1. TaWSi2C4 in P3m1: OFR2 N(E) within ~0.2 eV of EF 0.335 states/eV per atom
2. VMoAl2N4 in P3m1: r2SCAN meta-GGA crystallographic density Dx 5.919 g cm⁻³, mean NN distance 2.042 angstrom, unit-cell edge length a 2.828 angstrom, lattice parameter c 10.40 angstrom, ⟨dNN⟩ (Al site, 6-fold coordination) 2.046 angstrom
3. CdZn6S7 in R3m: PET-OMat-S (machine-learned potential) bulk modulus B 66 GPa
4. beta-BeO, -1% equibiaxial strain in (110): r2SCAN meta-GGA mean atomic volume 7.0 A^3/atom [lab value: unstrained BeO (P42/mnm): volume 6.97 Å³/atom (diffraction)]
5. Co2FeSi in Fm-3m, -3.6% uniaxial strain along [001], other dimensions held: DFT (PBEsol) (remark: without LO-TO splitting) highest-frequency Γ mode without LO–TO splitting 356 cm⁻¹
6. HfCoZn in Cmcm: HSE06 hybrid DFT bulk modulus B 156 GPa
7. MnTlSn in I4mm: MACE-MPA-0 (machine-learned potential) elastic stiffness coefficient c11 56.16 GPa, elastic stiffness coefficient c12 26.18 GPa, elastic stiffness coefficient c13 23.64 GPa, elastic stiffness coefficient c33 33.31 GPa, elastic stiffness coefficient c44 -14.69 GPa
8. AgPt2Sc in P4/mmm: r2SCAN meta-GGA (remark: doubtful) N(E) within ~0.2 eV of EF 0.298 states/eV per atom, average Fermi velocity 4.368 10⁵ m/s
9. BiSbSe2Te in P21/m, under 1 GPa pressure: HSE06+D3(BJ) calculated Eg^dir 0.688 eV [lab value: BiSbSe2Te (alloy, R-3m) at ambient pressure: band gap 0.26 eV (5 K, onset of infrared transmittance)]
10. MnIrCaSi2 in I-4m2: HSE06 hybrid DFT magnetic moment per atom 0.63 Bohr magnetons per atom
11. In2SiS in I-42d: mBEEF formation energy from the elements -0.20 eV per atom
12. Sc2Se in P63/mmc: r2SCAN meta-GGA N(E) within ~0.2 eV of EF 1.732 states/eV per atom, Drude plasma energy ħω_p averaged over directions 3.009 eV, ħω_p,ab 2.744 eV, free-carrier plasma energy in the c direction 3.478 eV, ⟨ρλ⟩ (orientational average) 11.42 10⁻¹⁶ Ω m², basal-plane resistivity scaling figure of merit (ρ0λ) 14.62 10⁻¹⁶ Ω m²
13. B3N2P in I-4m2: DFT (PBEsol) arithmetic mean of the Voigt and Reuss shear moduli 252.3 GPa, Young's modulus (Voigt–Reuss–Hill average) 579.2 GPa, elastic stiffness coefficient c11 612.9 GPa, elastic stiffness coefficient c12 51.48 GPa, elastic stiffness coefficient c13 143.1 GPa
14. Al2PtNi in I-4m2: HSEsol mean atomic volume 12.9 A^3/atom
15. 2H-MoTe2 in P63/mmc, -3% biaxial strain in the (0001) plane: BEEF-vdW mean atomic volume 25.7 A^3/atom [lab value: unstrained MoTe2 (P63/mmc): volume 24.96 Å³/atom (diffraction)]
16. ZnHfO3 in R-3: DFT (PBEsol) static k value 20.9